First-principles data

GaInPr2O6 (R-3)
functional: r²SCAN
volume: 12.8 Å³ per atom

Ca2MnIrSi2 (P4/nmm)
functional: r²SCAN, with faces that a learned potential relaxed and DFT didn't
formation energy of a 5 nm particle, from slabs that a learned potential relaxed and DFT didn't: -0.519 eV per atom

MgNa4Ge2Se6 (C2)
functional: DD-RSH-CAM with spin-orbit coupling
calculated band gap: 3.64 eV
observed: band gap 2.53 eV (UV-vis-NIR diffuse reflectance)

WTeSe (C2/m)
functional: optB86b-vdW
density: 9.10 g/cm³
states at Fermi level: 0.285 per eV per atom

Ni2YGe2 (I4/mmm)
functional: r²SCAN
net moment: 0.00 μB per atom

AgMg3La2 (P4_332), ion: H, by: interstitial
functional: the learned potential PET-MAD (on structures that it relaxed and DFT didn't)
migration barrier for interstitial H, by a learned potential: 0.17 eV
migration barrier for interstitial H in all three directions, by a learned potential: 0.18 eV

GeSi alloy (Si fraction: 50%, dopant: B, doping level: 10^19.2/cm³, growth temperature: 900 °C)
functional: VASP (PBEsol with hybrid band edges)
remark: in holes, at the solubility limit
log10 of the doping limit per cm³: 19.31

Sc3LuN4 (R-3m)
functional: r²SCAN
net moment: 0.00 μB per atom

brannerite-type ZnV2O6 (C2/m)
functional: NEVPT2
energy of Ni²⁺'s ³T2 band: 0.97 eV
energy of Ni²⁺'s ³T1(F) band: 1.68 eV
energy of Ni²⁺'s ³T1(P) band: 3.31 eV

Nb3LiO3 (Pm-3m)
functional: PBEsol, harmonic
lowest optical phonon at Γ (negative if imaginary) by PBEsol: 98 cm⁻¹
highest phonon at Γ without the LO shift by PBEsol: 477 cm⁻¹
lowest phonon among the waves that double the cell (negative if imaginary) by PBEsol: -165 cm⁻¹
most imaginary phonon (negative, or 0 if there is none) by PBEsol: -165 cm⁻¹
top of the phonon spectrum by PBEsol: 567 cm⁻¹

Pd3Cu/Pd(111) at +1.4% strain
functional: our DFT code (PBE)
d-band centre: -1.72 eV
lowest exchange energy with the second layer: -0.18 eV
height of OH above the scaling line: -0.11 eV
overpotential of oxygen reduction: 1.30 V

Rb4HfO4 (P-1)
functional: HSE
calculated least direct gap: 4.17 eV

InNiAsO6 (P4_2nm)
functional: r²SCAN+rVV10
calculated band gap: 0.00 eV

as-grown Si:Ga (Ga concentration 10^19.25 cm⁻³, growth at 900 °C)
functional: HSE (25% exact exchange in Si, 33% in Ge) defect energies with mass action
remark: an upper limit
log10 of the compensating charge per cm³: 12

TaIrBa2O6 (Fm-3m), K substituting for Ba (K_Ba)
functional: the study of a defect (r²SCAN, against HSE06's band edges, with one trapped carrier's self-interaction removed)
defect's formation energy in mid-gap, under the growth that favours it: -0.76 eV

Si-terminated (111) surface of zinc-blende SiC with coverages θ_H = 2/3 and θ_NH2 = 1/3
functional: our DFT code (LDA)
remark: counted from the hydrogen-terminated face
added surface stress: 0.00049 N/m

InTe3 (P-3m1)
functional: rev-vdW-DF2
net moment: 0.00 μB per atom

H in Ru-doped Mo (100 ppm Ru, 150 °C)
functional: our DFT code (LDA)
migration barrier: 0.117 eV
trap's binding energy: 0.133 eV
log10 of the apparent D in m²/s: -8.566
log10 of the apparent Sieverts' constant in mol/(m³ Pa^½): -4.71

GaZnAuPd (P4/nmm)
functional: r²SCAN
density: 12.01 g/cm³
cohesive energy: 3.30 eV/atom
states at Fermi level: 0.282 per eV per atom

defect chalcopyrite Al2ZnSe4
functional: HSE06+D3
energy of formation: -0.95 eV per atom

La2NSe (R-3m)
functional: r²SCAN
volume: 23.1 Å³ per atom

NiBeF6 (P-1)
functional: r²SCAN+rVV10
volume: 12.0 Å³ per atom

TaGaMg2O6 (R3)
functional: r²SCAN+rVV10
energy of formation: -2.87 eV per atom

Nb5Ti5Ge6 (P-6)
functional: GGA-PBEsol
calculated band gap: 0.00 eV